Computed values

CuNb2S5O (P1); r²SCAN; calculated energy band gap 0.00 eV
CsSrTlI6 (P312); HSE; calculated minimum direct energy gap 1.815 eV
Sr3NF3 (Pm-3m); GGA-PBEsol (remark: doubtful); ε_∞ (isotropic average) 3.725; lattice thermal conductivity (κ_xx + κ_yy + κ_zz)/3 at 300 K 4.893 W/m·K; isotropic average of the lattice thermal conductivity tensor at 300 K in the absence of isotopic disorder 4.900 W/m·K; orientationally averaged refractive index in the long-wavelength limit 1.930
SrPbO2 (Pmc21); LDA; formation energy from the elements -2.25 eV/atom
ordered Sc0.5In0.5N (R-3m), (0001) biaxial strain, ε = +0.8%; LDA; volume 11.8 Å³/atom
Mg2LiAlSe4 (Cm); MACE-MPA-0 (machine-learned potential); arithmetic mean of the Voigt and Reuss shear moduli 16.63 GPa; Young's modulus E in the Hill approximation 43.70 GPa; Hill-averaged Poisson ratio 0.314; longitudinal sound speed in the polycrystalline material 4.351 km s⁻¹; v_t (polycrystal) 2.265 km s⁻¹; θ_D from elastic constants 256.3 K
HfMo (Cmm2); HSE; density of electronic states g(E) within roughly 0.2 eV on either side of the Fermi level 0.820 states/eV per atom
BaMg (Pmma); HSEsol; density of electronic states g(E) within roughly 0.4 eV on either side of the Fermi level 0.833 states/eV per atom
Mn3Co (Pm-3m); PET-OMat-S (machine-learned potential); lowest zone-center optical phonon frequency (negative if imaginary) 196.4 1/cm
YTiZr (P3m1), on the lattice of YScZr; GGA-PBEsol; lowest zone-center optical phonon frequency (negative if imaginary) 50.86 1/cm
Rb2AgRhH6 (P-3m1), biaxially strained by -4.5% in the (0001) plane, cell otherwise fixed; GGA-PBEsol; calculated energy band gap 2.22 eV
MoN (P63/mmc), +1.5% uniaxial deformation along [0001]; AM05; volume 9.8 Å³/atom [expt.: unstrained MoN (P63mc): volume 10.01 Å³/atom (diffraction)]